Calculated properties

When 2H-WSe2 [P63/mmc, No. 194] is calculated with HSEsol, the highest Γ-point phonon frequency including LO-TO splitting is 324 1/cm.

We ran GGA-PBE on C1 O3 Rb2 [P21/c, No. 14] and found that its length of lattice vector a is 5.970 Å, its cell length b is 10.159 Å, its lattice constant c is 7.710 Å and its interaxial angle β is 95.33 deg.

We ran BLYP on alunite (KAl3(SO4)2(OH)6) and found that its longitudinal sound velocity is 6.13 km/s, its shear-wave speed is 3.86 km/s and its Debye characteristic temperature is 563 K.

We ran revPBE on YbAs [Fm-3m] and found that its bulk modulus B0 is 54 GPa. Measurements on it find a bulk modulus of 85 GPa (295 K, synchrotron powder X-ray diffraction under pressure).

We ran vdW-DF3-opt2 on Cu3Mg(OH)6Cl2 [P-3m1] and found that its spin contribution to the Cu magnetic moment is 0.62 μ_B.

When cubic CaZrO3 is calculated with HSE06+D3, the V/N is 14 Å³ per atom. In experiments on it, the volume is 12.99 Å³/atom (diffraction).

When D022 VAl3 [I4/mmm] is calculated with r²SCAN, the length of lattice vector a is 3.744 Å and the lattice constant c is 8.240 Å. In experiments on it, a = 3.78, c = 8.321 Å (diffraction).

When antifluorite Be2B [Fm-3m] is calculated with GGA-PBEsol, the length of lattice vector a is 4.553 Å. Measurements on it find a = 4.661 Å (fluorite type).

We ran GGA-PBEsol on Cd1 Cs1 In1 Te3 [C2/c, No. 15] and found that its V/N is 40 Å³ per atom. Measurements on it find a volume of 39.58 Å³/atom (293 K, diffraction).

When Cs2KMnF6 [Fm-3m] is calculated with revPBE+D3, the total magnetic moment per atom is 0.4 Bohr magnetons per atom.

We ran HSE on Cs2PdSe8 [I41/acd] and found that its ΔHf is -0.6 eV per atom.

We ran HSEsol on Cd1 P2 Si1 [I-42d, No. 122] (remark: without LO-TO splitting) and found that its ω_max(Γ) is 499 1/cm.

We ran revPBE+D3 on hexagonal perovskite Ba3MgSb2O9 and found that its V/N is 14 Å³ per atom. As measured, it has a volume of 14.21 Å³/atom (diffraction).

We ran r2SCAN+U on Ba2 Cu1 O6 Te1 [C2/m, No. 12] and found that its ΔHf is -2.1 eV per atom.

We ran GGA-PBEsol on Ge3 Zr5 [P63/mcm, No. 193] and found that its ΔHf is -0.9 eV per atom.

We ran r²SCAN on chalcopyrite CuAlS2 [I-42d] and found that its cohesive energy per atom is 4.32 eV per atom.